Calculated properties

formula	space group	system	method	remark	volume [Å³/atom]	experiment
ordered Zr₀.₂₅Hf₀.₇₅O₂	C222	-	PET-OMat-S+D3(BJ) (machine-learned potential)	-	14.1	-
NaNO2	Imm2	-1.2% biaxial strain in the (100) plane	PBEsol	-	13.1	unstrained NaNO2 (Imm2): volume = 13.83 Å³/atom (diffraction)
hexagonal lanthanum trichloride	P6₃/m	-	PET-OMAD-S (machine-learned potential)	-	27.3	-
ordered Nb₀.₅Ta₀.₅W	P4mm	-	PET-OMat-S (machine-learned potential)	-	17.1	-
Pb3Zr2Te7	I4/mmm	-	LDA	-	32.1	-
GeSi₂	P3̄m1	-1.2% uniaxial strain parallel to [11̄00]	rSCAN	-	20.8	-
ordered Hf₀.₅Ti₀.₅N	P3m1	+0.5% uniaxial strain parallel to [11̄00]	PBEsol	-	10.4	-
LiAuSn₂	P3̄m1	-0.5% uniaxial strain parallel to [0001]	TPSS	-	22.6	-
VFe	Pm3̄m	-	r2SCAN	doubtful	12.6	volume = 12.32 Å³/atom (diffraction)
ordered Si₀.₈₇₅Ge₀.₁₂₅	P4̄3m	(001) biaxial strain, ε = -1.2%	Tersoff (force field)	-	20.1	-
TaGe2	I4/mmm	+1% uniaxial strain along [100]	LDA	-	15.6	unstrained TaGe2 (P6222): volume = 15.79 Å³/atom (diffraction)
HfW₂Ta₃N₆	Pmm2	-	PBE	-	10.8	-
PbSnHf₂O₆	P4/mmm	-	MACE-MPA-0 (machine-learned potential)	-	14.3	-
ZrRuAs	P-62m	-	revTPSS	-	16.2	-
LiPd₇	Fm3̄m	-	PBE	-	15.1	-
MnFe₂Ni₃	Pmma	-0.75% uniaxial strain parallel to [001]	PBE	-	11.6	-
HfGe	Fm-3m	-	PBE	-	20.1	-
Sc₂Ge₂O₇ (scandium digermanate)	Fd3̄m	(111) biaxial strain, ε = -0.8%	MACE-MPA-0 (machine-learned potential)	-	10.4	-
Y₂VN₂O₂	P6̄m2	at p = 2.5 GPa	PBE	-	12.9	-
TaW₃S₇Se	P3m1	(0001) biaxial strain, ε = +1.5%	GFN1-xTB (tight binding)	-	17.6	-
ordered PtGe₀.₅Si₀.₅	Pmc2₁	(001) biaxial strain, ε = +1.5%	PBE	-	16.4	-
TiMoTe₄	P2₁/m	-	PBE+D3(BJ)	-	24.9	-
La₂CoSnO₆	P4/mmm	at p = 6 GPa	PET-OMat-S (machine-learned potential)	-	12.6	-
Si5Ge3	P-43m	-2.25% uniaxial strain along [110]	SevenNet-0 (machine-learned potential)	-	21.3	-
half-Heusler LiZnAs	F-43m	-	CHGNet 0.3.0 (machine-learned potential)	-	17.8	-
ordered Ga₀.₇₅Al₀.₂₅As₀.₅Sb₀.₅	R3m	(0001) biaxial strain, ε = +1.5%	PBE	-	27.6	-
CoNi4Si10	R-3m	+0.75% uniaxial strain along [0001]	PBE	-	13.3	-
ordered GaTe₀.₇₅Se₀.₂₅	P3̄m1	P3̄m1-ordered, unlike-pair fraction 0%	PBE+D3(BJ)	-	28.6	-
CSiO4	P63	-	PET-OMat-S (machine-learned potential)	-	11.8	-
CoNi₂WO₆	R3	at p = 2 GPa	PET-OMat-S (machine-learned potential)	-	10.7	-
Y₃Mn₄Ga₄	Immm	-	PBE	-	18.9	-
Mn₂GaP₃	P6̄m2	at p = 9 GPa	PBEsol	-	12.8	-